3C-SiC (F-43m), +1% uniaxial strain along [110]
functional: GW (G0W0@PBE)
calculated VBM–CBM gap: 2.13 eV
experiment: unstrained SiC (cubic, F-43m): band gap = 2.39 eV (300 K)

calcium carbide-I (I4/mmm)
functional: PET-OMAD-S+D3(BJ) (machine-learned potential)
atomic volume: 14.9 Å3/atom
experiment: CaC2 (P-1): volume = 16.32 Å³/atom (diffraction)